G0W0+BSE predicts that Cl1 N1 Sr2 [P63/mmc] has a lowest direct exciton binding energy of 0.619 eV and an energy of the lowest optically active exciton of 2.359 eV.
DFT (LDA) gives Li3 S3 Sb1 Te1 [R3m] an electron effective mass of 0.48 m_0.
DFT-r2SCAN predicts that Mo [Im-3m] (+1% [110] uniaxial strain, lateral dimensions fixed) has a resistivity ρ at 300 K of 5.6 μΩ cm. Experimentally, unstrained Mo (Im-3m) has a resistivity of 5.4 μΩ cm (298 K).
GW (G0W0 from HSE06) gives ScGa2Al2N5 [R3m] (+1% biaxial strain in the (0001) plane) a calculated smallest direct gap of 4.103 eV.
DFT (LDA) predicts that Ti2Au2In3Ga [Fmmm] (remark: doubtful: it includes the strain energy of another functional's geometry) has a ΔE_f of -0.32 eV/atom.
HSE12 gives Bi1 Cu2 Li1 S4 [I-42m] a minimum optical phonon frequency ω_min at the Γ point (imaginary modes negative) of 70.09 cm^-1.
DFT-PBEsol gives Li1 Te2 Ti1 [P-3m1] a magnetization M of 0.14 Bohr magnetons per atom.
DFT-r2SCAN gives bromellite (BeO) (under +4.5% shear between [1-100] and [11-20]) a static dielectric constant of 7.0. When unstrained BeO (P63mc) is measured, the static permittivity is 6.5 (298 K).
DFT-PBEsol predicts that VTaP2 [P-3m1] (on the lattice of VWP2) (remark: doubtful) has a Fermi velocity averaged over the Fermi surface of 2.742 10⁵ m/s and an unscreened plasma frequency along c of 3.324 eV.
DFT-r2SCAN predicts that Al1 O6 Sc1 W1 [P312] (remark: without LO-TO splitting) has a highest Γ-point phonon frequency of 832 cm^-1.
WC predicts that Al1 Sn1 V6 [Pm-3] has a N(E) within ~0.2 eV of E_F of 1.776 states/eV per atom.
DFT-r2SCAN predicts that HgMg2ZnSeTe3 [Amm2] has a volume per atom of 31.0 Å³ per atom.
HISS predicts that Ag2 Mg1 Si1 Te4 [I-4] has a calculated smallest direct gap of 2.238 eV, a m_h* (harmonic average over directions) of 0.433 m_0, a G_VRH of 15.43 GPa, a Young's modulus E in the Hill approximation of 41.35 GPa, an elastic modulus C11 of 56.60 GPa and an elastic modulus C12 of 34.71 GPa.
MS-B86bl gives B1 Pt1 [I4/mmm] a N(E) within ~0.4 eV of E_F of 0.104 states/eV per atom.
DFT-PBEsol gives Au1 In1 Ni1 [F-43m] a bulk modulus B of 121 GPa.
PET-MAD-S 1.6 (machine-learned potential) predicts that MgY3N [Pm-3m] has a polycrystalline longitudinal sound velocity of 5.724 km/s, a v_t (polycrystal) of 3.457 km/s and a θ_D^el of 399.7 K.
DFT (LDA) gives InGa2BP4 [R3m] a ΔE_f of -0.13 eV/atom.
DFT-PBEsol gives Al1 Ru2 Sc3 [P4/mmm] (with the lattice vectors of MgSc3Ru2) a calculated electronic band gap of 0.00 eV.
DFT-PBEsol gives Cs1 K1 S1 [R-3m] (remark: doubtful) a m_h* (harmonic average over directions) of 3.005 m_0.
HSE03 gives Ir2CdAl [P4/mmm] a θ_D^el of 349.0 K.
DFT (LDA) gives Ga1 I1 Se1 [P21/m] an electron effective mass of 0.37 m_0.
DFT-r2SCAN predicts that TaSi [Cmcm] has a N(E) within ~0.2 eV of E_F of 0.477 states/eV per atom and a Fermi velocity averaged over the Fermi surface of 5.877 10⁵ m/s.
DFT (LDA) predicts that Al1 Ga1 S1 Te1 [P3m1] (-0.8% biaxial strain parallel to (0001)) has a volume per atom of 24.7 Å³ per atom.
DFT-PBEsol gives Au1 S2 Sc1 [R-3m] (remark: doubtful) an electron effective mass of 0.38 m_0.
GAM gives C1 La1 Sn1 [P4/nmm] a N(E) within ~0.2 eV of E_F of 0.748 states/eV per atom.
DFT-HSE06 gives La1 Mg2 [Fd-3m] (with the lattice vectors of Mg2Y) (remark: without LO-TO splitting) a highest Γ-point phonon frequency of 325 cm^-1.
DFT-r2SCAN gives Cu1 Pd1 [R-3m] a resistivity ρ at 300 K of 2.9 μΩ cm. Experimentally, Cu1 Pd1 (Pm-3m) has a resistivity of 5.48 μΩ cm (polycrystal, 295 K, resistometry).
DFT-HSE06 gives Cu10 Pt1 Rh1 [C2/m] a calculated electronic band gap of 0.00 eV.
DFT-PBEsol predicts that Ba1 Cu2 O2 [I41/amd] has a volume per atom of 16.0 Å³ per atom. Experiment gives it a volume of 16.48 Å³/atom (diffraction).
DFT-PBEsol gives Au3Ag4 [Immm] (+3.6% uniaxial strain along [010], other dimensions held) (remark: without LO-TO splitting) a highest Γ-point phonon frequency of 144 cm^-1.
DFT-PBEsol predicts that beta-Si3N4 [P63/m] (-2% [0001] uniaxial strain) has a strain-induced change in total energy of 6.643 meV/atom and a uniaxial stress σ (positive in tension) of -10.29 GPa.
DFT-r2SCAN predicts that F1 La1 Se1 [P63mc] (remark: without LO-TO splitting) has a highest Γ-point phonon frequency of 252 cm^-1.